First-principles data

Formula; Space group; System; Theory; Result; experiment
Co2OS; #187; external pressure of 10 GPa; BLYP; lowest optical phonon at the zone centre (negative if imaginary) 145.3 cm⁻¹; -
PbGeSSe; #25; -; PET-OMat-S (machine-learned potential); lowest optical phonon at the zone centre (negative if imaginary) -97.85 cm⁻¹; -
rock salt zirconium nitride; -; +1.5% biaxial strain in (001), no Poisson relaxation; DFT (PBE); lowest optical phonon at the zone centre (negative if imaginary) 435.8 cm⁻¹; -
TaRu2N3; P-6m2; -; PET-OMat-S (machine-learned potential); lowest optical phonon at the zone centre (negative if imaginary) -182.0 cm⁻¹; -
tungsten disulfide (WS2); #194; -1% axial strain in the [11-20] direction; GFN1-xTB (tight binding); lowest optical phonon at the zone centre (negative if imaginary) 22.46 cm⁻¹; -
ordered Hg0.6Zn0.4S0.6Se0.4; #160; -; Stillinger-Weber (force field); lowest optical phonon at the zone centre (negative if imaginary) 33.87 cm⁻¹; -
zirconium silicon sulfide (ZrSiS); #129; -; PET-MAD-S 1.6 (machine-learned potential); lowest optical phonon at the zone centre (negative if imaginary) 132.8 cm⁻¹; -
ordered Mg0.5Cd0.5Sc2O4; #216; -; MACE-MPA-0 (machine-learned potential); lowest optical phonon at the zone centre (negative if imaginary) 119.0 cm⁻¹; -
ZrNb7; #10; -; ADP (force field); lowest optical phonon at the zone centre (negative if imaginary) 71.69 cm⁻¹; -
rhombohedral LAO; -; -; DFT-LDA; "lowest optical phonon at the zone centre (negative if imaginary) 27.45 cm⁻¹; mean electronic relative permittivity 4.741; long-wavelength refractive index (mean over directions) 2.177; birefringence (extraordinary less ordinary index) -0.015"; electronic permittivity 4.51 (perovskite, single crystal, FTIR reflectivity with factorized TO-LO fit), refractive index 2 (at 1240 nm, spectroscopic ellipsometry)
PbZnSeTe; #156; -; DFT (PBE); lowest optical phonon at the zone centre (negative if imaginary) 45.28 cm⁻¹; -
GaAlO3; #155; in the InAlO3 lattice; DFT-LDA; "lowest optical phonon at the zone centre (negative if imaginary) 134.5 cm⁻¹; mean electronic relative permittivity 4.148; long-wavelength refractive index (mean over directions) 2.037; birefringence (extraordinary less ordinary index) -0.050"; -
YScIn2O6; #146; -; MACE-MPA-0 (machine-learned potential); lowest optical phonon at the zone centre (negative if imaginary) 134.0 cm⁻¹; -
LiPdGa2; #225; external pressure of 5 GPa; DFT (PBEsol); lowest optical phonon at the zone centre (negative if imaginary) 166.7 cm⁻¹; -
SnGe2O6; #15; -; r2SCAN meta-GGA; lowest optical phonon at the zone centre (negative if imaginary) 71.64 cm⁻¹; -
Cu2SnO4; Fd-3m; -; DFT (PBE); lowest optical phonon at the zone centre (negative if imaginary) 67.79 cm⁻¹; -